Computed values

With r2SCAN-L, we obtain for tetragonal CaSbSc [I4/mmm] (remark: doubtful: it includes the strain energy of another functional's geometry) a formation energy per atom of -0.91 eV atom⁻¹. With DFT (PBEsol), we obtain for orthorhombic AgCo3 [Pmmn] a formation energy per atom of 0.33 eV atom⁻¹. With SOGGA, we obtain for rhombohedral Au8PdZn6 [R-3] (remark: doubtful: it includes the strain energy of another functional's geometry) a formation energy per atom of -0.12 eV atom⁻¹. Calculations on tetragonal Pb5SSe2Te2 [I4mm] with r2SCAN+SOC (remark: doubtful: it includes the strain energy of another functional's geometry) yield a formation energy per atom of -0.47 eV atom⁻¹. With GAM, we obtain for monoclinic CaIn2STe3 [C2] (remark: doubtful: it includes the strain energy of another functional's geometry) a formation energy per atom of -0.45 eV atom⁻¹. Calculations on tetragonal CuMo2Ru [P4mm] with DFT-LDA (remark: doubtful: it includes the strain energy of another functional's geometry) yield a formation energy per atom of 0.24 eV atom⁻¹. Calculations on monoclinic Al2As4Ba2Sr [C2/m] with r2SCAN+D3(BJ) (remark: doubtful: it includes the strain energy of another functional's geometry) yield a formation energy per atom of -1.16 eV atom⁻¹. Calculations on monoclinic Sc4Se5Te [C2] with OFR2 (remark: doubtful: it includes the strain energy of another functional's geometry) yield a formation energy per atom of -1.70 eV atom⁻¹. With MACE-MPA-0 (machine-learned potential), we obtain for tetragonal Ga2HfZr [I-4m2] a formation energy per atom of -0.59 eV atom⁻¹. Calculations on CsRbCdPb [Ama2] with r2SCAN meta-GGA yield a formation energy per atom of -0.28 eV atom⁻¹. With DFT (PBEsol), we obtain for orthorhombic Pd2Sn [Pnma] a formation energy per atom of -0.57 eV atom⁻¹. Calculations on rhombohedral GaO3Ti [R3c] with optB88-vdW (remark: doubtful: it includes the strain energy of another functional's geometry) yield a formation energy per atom of -2.53 eV atom⁻¹. With DFT (PBEsol), we obtain for tetragonal PtSi [I4/mcm] a formation energy per atom of -0.59 eV atom⁻¹. As measured, PtSi (Pnma) has a formation enthalpy of -120 kJ/mol (298.15 K). Calculations on orthorhombic Au5Cu8Pd [Cmmm] with SevenNet-0 (machine-learned potential) yield a formation energy per atom of -0.03 eV atom⁻¹. Calculations on HfZr2PtAu2Al3 [Amm2] with r2SCAN+SOC (remark: doubtful: it includes the strain energy of another functional's geometry) yield a formation energy per atom of -0.91 eV atom⁻¹. Calculations on a sheet of monoclinic O3PdTe [P21/m] (1L) with rVV10 yield a formation energy per atom of -0.71 eV atom⁻¹. With OFR2, we obtain for orthorhombic MoTe4W [Pmn21] (remark: doubtful: it includes the strain energy of another functional's geometry) a formation energy per atom of -0.21 eV atom⁻¹. Calculations on tetragonal FeRhTa4 [P4/mcc] with r2SCAN-L (remark: doubtful: it includes the strain energy of another functional's geometry) yield a formation energy per atom of -0.18 eV atom⁻¹. Calculations on TaNb5Al7 [R3m] with DFT (PBEsol) yield a formation energy per atom of -0.30 eV atom⁻¹. Calculations on trigonal AlCo2Si2 [P-3m1] with DFT-LDA (remark: doubtful: it includes the strain energy of another functional's geometry) yield a formation energy per atom of -0.67 eV atom⁻¹. With PET-OMAD-S (machine-learned potential), we obtain for TlSe-type GaInSe2 [I4/mcm] a formation energy per atom of -0.49 eV atom⁻¹. Calculations on tetragonal Pb3SeTe2 [P4/nmm] with SCAN+rVV10 (remark: doubtful: it includes the strain energy of another functional's geometry) yield a formation energy per atom of -0.42 eV atom⁻¹. Calculations on IrRh2In4 [R-3m] with r2SCAN meta-GGA yield a formation energy per atom of -0.38 eV atom⁻¹. Calculations on Pt3PdNi2Si6 [Pmm2] with SOGGA yield a formation energy per atom of -0.65 eV atom⁻¹.